Computed values

HSE06+D3(BJ) predicts that BSe (space group R-3m) has a calculated smallest direct gap of 3.960 eV.
BEEF-vdW predicts that Ba2SeH2 (space group I4/mmm) has a calculated smallest direct gap of 2.220 eV.
MN12-SX gives CsKBe2Br6 (space group Cm) (+0.75% biaxial strain in the (100) plane) a calculated smallest direct gap of 4.857 eV.
B1WC predicts that Cs2LiBiCl6 (space group Fm-3m) has a calculated smallest direct gap of 4.978 eV.
Experimentally, AlSb (F-43m) has a smallest direct gap of 2.22 eV (zincblende). revPBE0 gives cubic AlSb a calculated smallest direct gap of 2.898 eV.
In experiments on unstrained SiC (cubic, F-43m), the smallest direct gap is 6.0 eV (300 K). WC predicts that wurtzite SiC (+1.6% uniaxial strain along [1-100]) has a calculated smallest direct gap of 3.759 eV.
r2SCAN gives Cu2MgSiSeTe3 (space group Cm) a calculated smallest direct gap of 1.052 eV.
evGW0@r2SCAN gives CaAg2GeS4 (space group I222) (+0.75% uniaxial strain along [100]) a calculated smallest direct gap of 2.175 eV.
DD-r2SCANH gives BeCd3Te4 (space group I-42m) a calculated smallest direct gap of 2.296 eV.
HSE06+D3 gives LaHBrI (space group R3m) (at 0.5 GPa) a calculated smallest direct gap of 4.454 eV.
HSE06 gives Cs2KAt3 (space group P-3m1) (on the lattice of Rb2KAt3) a calculated smallest direct gap of 4.079 eV.
DD-RSH-CAM predicts that LiClF2 (space group R-3m) has a calculated smallest direct gap of 6.352 eV.
PBEsol gives Na2Al2OSe3 (space group C2) a calculated smallest direct gap of 2.647 eV.
TASK predicts that Al7P2As5 (space group R3m) has a calculated smallest direct gap of 3.323 eV.
PBEsol predicts that KLi2Sb (space group Fm-3m) has a calculated smallest direct gap of 1.711 eV.
HSE06 predicts that Al3GaO4 (space group P1) (+2.4% uniaxial strain along [001], other dimensions held) has a calculated smallest direct gap of 3.492 eV.
HSE06 gives Mg4BiAsN6 (space group Cm) a calculated smallest direct gap of 2.430 eV.
Experimentally, CuSbS2 (Pnma) has a smallest direct gap of 1.45 eV (powder, diffuse reflectance). HSE06 gives chalcostibite CuSbS2 (space group Pnma) a calculated smallest direct gap of 1.611 eV.
SCAN predicts that InGaSb2O8 (space group P-1) has a calculated smallest direct gap of 1.583 eV.
HSE06 gives CuHg2BSe4 (space group I-4) a calculated smallest direct gap of 0.768 eV and a hole mass (harmonic mean over directions) of 0.186 m_e.
LDA predicts that PbGe3Se2Te2 (space group Cm) has a calculated smallest direct gap of 0.408 eV.
HSE06 gives rhombohedral KNbO3 (+1.5% uniaxial strain along [1-100]) a calculated smallest direct gap of 4.390 eV.
Measurements on unstrained CdS (wurtzite, P63mc) find a band gap of 2.5 eV (bulk). HISS gives rock-salt CdS (space group Fm-3m) (+1% biaxial strain in the (110) plane, other dimensions held) a calculated smallest direct gap of 3.300 eV, an energy relative to the unstrained cell of 2.433 meV/atom and a mean in-plane stress, positive in tension of 1.901 GPa.
Experimentally, unstrained LiZnAs (F-43m) has a band gap of 1.5 eV (direct). PBEsol gives LiZnAs (space group F-43m) (on the lattice of LiZnP) a calculated smallest direct gap of 1.252 eV.